Computed values

PBE run on BaSb2O6 (P-31m), (11-20) surface, 8.1 Å film finished: calculated min. direct gap = 2.087 eV
PBE+D3(BJ) run on In5GaTe3Se3 (Cm) finished: volume per atom = 31.5 Å³ per atom
PET-OMat-S+D3(BJ) (machine-learned potential) run on Bi4AsTe4Br (C2/m) finished: heat of formation = -0.23 eV per atom
PBE run on Ti2TaPd3Ge3 (Amm2) finished: D(E) averaged from about 0.4 eV below to about 0.4 eV above E_F = 0.598 states/eV per atom
SevenNet-0+D3(BJ) (machine-learned potential) run on InAlO3 (R3c) finished: elastic stiffness coefficient c44 = 79.36 GPa, maximum phonon frequency at Γ (simulation cell) = 669.8 1/cm, Poisson's ratio (Voigt–Reuss–Hill average) = 0.281, longitudinal wave velocity of the polycrystalline aggregate = 6.843 km/s, S-wave velocity of the polycrystalline material = 3.774 km/s, θ_D from elastic constants = 575.0 K
PW91 run on tungsten mononitride (P63mc) (remark: doubtful: it includes the strain energy of another functional's geometry) finished: heat of formation = -0.11 eV per atom [experiment: WN (phase not stated): formation enthalpy -24 kJ/mol, or -0.124 eV/atom]
PBEsol run on In2GaAl2P5(11-20) (R3m), 8.0 Å thin film finished: CBM depth below vacuum = 4.21 eV
PBE+SOC run on zinc-blende gallium(III) arsenide(110), 4.0 Å thin film (remark: doubtful: it includes the strain energy of another functional's geometry) finished: surface energy σ = 0.46 J m⁻² [experiment: surface energy 0.76 J/m² ((110) face, fracture surface energy)]
PW91 run on hcp Ru (P63/mmc), (10-10) surface, 9.4 Å film (remark: doubtful: it includes the strain energy of another functional's geometry) finished: surface energy σ = 2.96 J m⁻²
PBE run on zirconium silicon sulfide(100) (P4/nmm), 12.4 Å thin film finished: work function = 4.48 eV
PBE+D3(BJ) run on CuSnO2 (P4mm), sheet, 3L finished: mean nearest-neighbour distance = 2.026 angstrom, separation of the outermost nuclei along the surface normal = 10.21 angstrom, mean interlayer distance = 4.331 angstrom
PBE run on Ti3SnS8, sheet finished: work function = 6.17 eV
PBE run on Co2Ni2AsP3 (Pmm2) finished: heat of formation = -0.40 eV per atom
optB88-vdW run on C40 tungsten silicide, Mn substituting for W, site fraction 1/9 (remark: doubtful) finished: total spin magnetic moment of the cell = 1.001 μ_B, maximum site-projected spin moment = 1.048 μ_B
PET-OMat-S (machine-learned potential) run on SnSi5(11-20) (P3m1), film thickness: 5.9 Å, termination: H finished: E_surf with the bulk solid and H2 molecules as reference states = 0.029 J m⁻²
PBE run on CoAgSn2 (Pmn21), (010) surface, 20.7 Å film finished: work function = 4.47 eV
PBEsol run on CdO (Fm-3m) (remark: doubtful) finished: D(E) averaged from about 0.2 eV below to about 0.2 eV above E_F = 0.052 states/eV per atom
SevenNet-0 (machine-learned potential) run on MgScGaO4 (R3m), (11-20) surface, 6.6 Å film finished: surface energy σ = 1.13 J m⁻²
PBE run on TiPtSi2(010) (Pmc21), 19.9 Å thin film finished: surface energy σ = 1.47 J m⁻²
optB88-vdW run on SnGeSb4Te8, sheet finished: calculated widest DOS gap near the Fermi level E_F = 0.244 eV, calculated HOMO-LUMO energy gap ΔE_HL = 0.244 eV
PBEsol run on CdZn3O4(010) (Cm), 6.6 Å thin film finished: calculated energy gap = 1.14 eV [experiment: CdZn3O4 (alloy, P63mc): band gap 2.46 eV (film, near-band-edge luminescence)]
SevenNet-0 (machine-learned potential) run on Be4TeO7 (F-43m), neutral O vacancy (4-fold site), pure-element reservoirs, 48-atom supercell finished: energy of formation = 6.08 eV
PBEsol run on Si2CGe(11-20) (P3m1), 5.1 Å thin film finished: work function = 5.00 eV
PBE run on Al4PAsSb2 (R3m) finished: lowest optical-branch frequency at the BZ center (negative for an imaginary mode) = 43.66 1/cm